SrZnCdF₆ (space group P312, no. 149) by SOGGA -> atomic volume 15.3 Å³/atom
MgCoGe (space group P4/nmm, no. 129) by r2SCAN meta-GGA -> atomic volume 15.2 Å³/atom
CaZn₂Si (space group R3̄m, no. 166) by BEEF-vdW -> atomic volume 20.9 Å³/atom
zinc orthostannate (space group Pbam, no. 55) by PET-MAD-S 1.6+D3(BJ) (machine-learned potential) -> atomic volume 11.4 Å³/atom
La₂Ru₃Pt (space group R3̄m, no. 166) by SevenNet-l3i5 (machine-learned potential) -> atomic volume 19.6 Å³/atom
Y3GaO6 (space group Cmc21) by N12 -> atomic volume 12.9 Å³/atom
BaSi₆N₈O (space group Imm2, no. 44), -3.6% biaxial strain in the (001) plane by DFT (PBEsol) -> atomic volume 11.3 Å³/atom
LiBeSb (space group F4̄3m, no. 216) by MS0 -> atomic volume 17.9 Å³/atom; vs measured: LiBeSb (P63mc): volume = 16.78 Å³/atom (diffraction)
L12 TaRh₃ (space group Pm3̄m, no. 221), +2.4% uniaxial strain along [001] by r²SCAN+rVV10 -> atomic volume 14.5 Å³/atom; vs measured: unstrained TaRh3 (Pm-3m): volume = 14.38 Å³/atom (diffraction)
TaNbCo4B4 (space group Cmmm) by PET-OMat-S (machine-learned potential) -> atomic volume 9.7 Å³/atom
Sr₃ZnO₄ (space group I4̄2m, no. 121) by r2SCAN meta-GGA -> atomic volume 16.6 Å³/atom
ordered In₀.₂₅Al₀.₇₅Sb (space group P3m1, no. 156) by HSE06 hybrid DFT -> atomic volume 30.7 Å³/atom
beryllium sulfide (space group P3̄m1, no. 164) by rev-vdW-DF2 -> atomic volume 15.7 Å³/atom
CaAl₂B₂O₇ (space group R32, no. 155), at 4 GPa by r²SCAN+D4 -> atomic volume 12.6 Å³/atom
CdInAsS (space group R3m), -0.75% uniaxial strain along [0001] by HSE06 hybrid DFT -> atomic volume 27.0 Å³/atom
ordered AlP₀.₅Sb₀.₅ (space group Pmc2₁, no. 26), +2.4% uniaxial strain along [001] by r²SCAN+D3(BJ)-ATM -> atomic volume 24.7 Å³/atom
ordered In₀.₂₅Ga₀.₇₅As₀.₂₅Sb₀.₇₅ (space group Cm, no. 8), at 3 GPa by r²SCAN+SOC -> atomic volume 22.3 Å³/atom
SrBi₂ZrO₆ (space group R3̄, no. 148) by DFT-LDA -> atomic volume 15.6 Å³/atom
Mo2TeSe3 (space group C2/m) by MACE-MPA-0+D3(BJ) (machine-learned potential) -> atomic volume 21.5 Å³/atom
Y₂Ni₂Al (space group Immm, no. 71) by DFT (PBEsol) -> atomic volume 18.2 Å³/atom
dinickel germanide (space group Pmmn, no. 59) by AM05 -> atomic volume 11.6 Å³/atom
CaCo₂SiGe (space group I4mm, no. 107) by SevenNet-l3i5 (machine-learned potential) -> atomic volume 15.6 Å³/atom
Ti₄ZrV₃C₄ (space group R3m, no. 160) by r²SCAN+SOC -> atomic volume 12.8 Å³/atom
Au₄Zn (space group I4/mmm, no. 139) by r2SCAN meta-GGA -> atomic volume 16.8 Å³/atom
Mn₃FeAl₄ (space group P4/mmm, no. 123), +3% biaxial strain in the (110) plane by r2SCAN meta-GGA (remark: doubtful: the cell isn't fully relaxed) -> atomic volume 13.3 Å³/atom
Ga4AlAs3Sb2 (space group R3m) by DFT-LDA -> atomic volume 24.4 Å³/atom
HfSi₄C₅ (space group P3m1, no. 156) by DFT (PBEsol) -> atomic volume 11.3 Å³/atom
CoPd₂In₂ (space group P3m1, no. 156) by optPBE-vdW -> atomic volume 18.5 Å³/atom
AuGaO2 (space group R-3m), at 20 GPa by r2SCAN meta-GGA -> atomic volume 11.0 Å³/atom
YZrCu₂ (space group Amm2, no. 38) by HISS -> atomic volume 19.7 Å³/atom
KMgAuSe2 (space group P2/c) by optB88-vdW -> atomic volume 27.4 Å³/atom
BeCu₂GeSe₃S (space group Cm, no. 8) by HSE06 hybrid DFT -> atomic volume 19.6 Å³/atom